crystal & space group & system & observed & theory & remark & result \\
\hline
monoclinic Al₆Cu & #12 & neutral interstitial boron atom, 35-atom host supercell, Al-rich regime & - & DFT (PBE) & doubtful: it includes the strain energy of another functional's geometry & formation enthalpy 1.2 eV \\
orthorhombic LiNO₂ & #44 & (110) slab, d_slab = 13.9 Å & - & DFT (PBE) & - & ⟨d_NN⟩ 1.504 Å; film thickness measured between the outermost atomic centers 12.22 Å; shortest interatomic distance 1.258 Å \\
tetragonal InCuAg₂ & #119 & (100) slab, d_slab = 4.0 Å & - & DFT (PBEsol) & - & WF 4.3 eV \\
MoWS4 & P-6m2 & neutral W-on-Mo antisite, under +1.6% of biaxial strain in the (0001) plane, 24-atom cell & undoped MoWS4 (alloy, P63/mmc): band gap 1.4 eV (photoluminescence at ambient conditions) & GFN1-xTB (tight binding) & - & calculated largest gap near E_F 1.190 eV; calculated HOMO-LUMO gap 1.190 eV \\
rhombohedral ordered Cd₀.₅Hg₀.₅S & #160 & - & - & HSE06@PBE & - & calculated bandgap energy 1.1 eV \\
anatase-type ZrO2 & I41/amd & - & ZrO2 (monoclinic, P21/c): shear modulus 97 GPa (polycrystal, extrapolated to zero porosity); ZrO2 (phase not stated): Young's modulus 190 GPa (298 K) & DFT (PBE) & - & Voigt–Reuss–Hill shear modulus 39.83 GPa; Hill-averaged Young's modulus 111.0 GPa; elastic modulus C11 307.6 GPa; elastic modulus C12 103.5 GPa; elastic modulus C13 133.9 GPa; elastic modulus C33 210.1 GPa \\
orthorhombic Sb₂Se₃ & #62 & 2D sheet, 1-layer-thick film & - & PET-OMat-S+D3(BJ) (machine-learned potential) & - & ΔH_f -0.1 eV/atom \\
BaHCl & P4/nmm & (100) surface, 10.9 Å film & - & HSE06@PBE & - & IP 5.3 eV \\
cubic Co₇Zr₄Ge₆ & #229 & titanium substituting for zirconium, site fraction 1/8 & - & rev-vdW-DF2 & - & density of electronic states g(E) within roughly 0.4 eV on either side of the Fermi level 0.573 states/eV per atom \\
monoclinic Au₂P₃ & #12 & palladium substituting for gold (2-fold site), site fraction 1/12 & - & AM05 & doubtful: it includes the strain energy of another functional's geometry & energy of substitution -0.3 eV \\
orthorhombic V₂NbSi₆ & #21 & (001) slab, d_slab = 6.4 Å & - & DFT (PBE) & - & WF 4.2 eV \\
MoWS2Se2 & - & sheet & - & DFT (PBEsol) & doubtful & IP 5.9 eV \\
rhombohedral ZnHgSSe & #160 & - & - & DFT (PBEsol) & - & ΔH_f -0.5 eV/atom \\
rock-salt ScN & Fm-3m & (110) surface, 8.0 Å film & - & RPBE & - & density of electronic states g(E) within roughly 0.2 eV on either side of the Fermi level 0.103 states/eV per atom \\
ordered PtSe₀.₂₅S₁.₇₅ & - & 2D sheet & - & hybrid DFT (HSE06) & doubtful & IP 7.0 eV \\
rock-salt CaSe & Fm-3m & (001) surface, 14.7 Å film & - & DFT (r2SCAN) & - & ⟨d_NN⟩ 2.943 Å; film thickness measured between the outermost atomic centers 11.99 Å; shortest interatomic distance 2.901 Å \\
monoclinic Al₃Ir & #12 & (010) slab, d_slab = 4.4 Å & - & DFT-LDA & doubtful: it includes the strain energy of another functional's geometry & surface energy per unit area 2.0 J/m2 \\
Y8BiSb3S6 & P-6m2 & - & - & revPBE & doubtful: it includes the strain energy of another functional's geometry & excess enthalpy over a mechanical mixture of P-6m2 Y₄Sb₂S₃ and P-6m2 Y₄Bi₂S₃ 5.650 meV/atom \\
ScInN2 & P3m1 & (11-20) surface, 8.9 Å film & - & DFT (r2SCAN) & - & E_vac − E_CBM 3.2 eV \\
cubic PdRbCsCl₆ & #216 & neutral interstitial copper atom, 36-atom simulation cell & - & DFT (PBEsol) & doubtful: the moment doesn't fit the electron count, so bands are partly filled on this k-mesh & net spin magnetization integrated over the cell 0.750 Bohr magnetons; largest local spin magnetic moment μ_spin 0.365 Bohr magnetons \\
rhombohedral ZrHfN₂I₂ & #160 & - & - & optB88-vdW & - & electron effective mass m* 0.93 mₑ \\
cubic Mo & #229 & (001) slab, d_slab = 7.9 Å & work function 4.4 eV (single crystal, (001) face) & DFT-LDA & - & WF 4.3 eV \\
alpha-Ta & - & neutral interstitial oxygen atom, pure-element reservoirs, 32-atom supercell & - & vdW-DF-cx & doubtful: it includes the strain energy of another functional's geometry & formation enthalpy -4.2 eV \\
monoclinic ordered Mg₀.₅Zn₀.₅O & #12 & (010) slab, d_slab = 6.1 Å & - & DFT (PBE) & - & E_vac − E_CBM 3.9 eV \\